Calculated properties

rev-vdW-DF2 predicts that Li1 O2 Sb1 (P4mm) (+0.8% axial strain in the [110] direction) has a min. optical phonon freq. at Γ (imag. as negative) of 242.4 1/cm.

rev-vdW-DF2 gives Mo1 Se4 W1 (P-3m1) a cell volume per atom of 20.6 Å³/atom.

GGA-PBE predicts that Lu1 O3 Sc1 (P3m1) ((0001) in-plane biaxial strain of +2.4%) has a unit cell dimension a of 3.568 Å, a lattice parameter c of 5.560 Å, a mass per unit volume of 7.258 g cm⁻³, an average distance from each atom to its closest neighbor of 2.173 Å, a d_min(Sc–first shell) of 2.081 Å and a longest Sc–neighbour distance in the first coordination sphere of 2.101 Å.

Experimentally, Sn3N4 (Fd-3m) has a bulk modulus of 158 GPa (powder, high-pressure X-ray diffraction in argon). MACE-MPA-0 (machine-learned potential) predicts that Sn3N4 (tritin tetranitride) (P31c) has a bulk modulus of 112 GPa.

GGA-PBE predicts that LaNbO4 (lanthanum orthoniobate) (P21) (remark: doubtful: it includes the strain energy of another functional's geometry) has an E_form of -3.01 eV/atom.

PBE0@PBE gives K2SbNbO6 (Pmm2) (-1% biaxial strain in the (100) plane) a calculated bandgap energy of 3.21 eV.

GGA-PBE gives Ge1 N4 Sn1 Zn2 (Pc) a cell volume per atom of 12.8 Å³/atom.

GGA-PBEsol predicts that Ca2 O6 Pt1 Ti1 (C2/m) ((010) in-plane biaxial strain of +1%) has an effective mass of electrons of 0.83 m_e.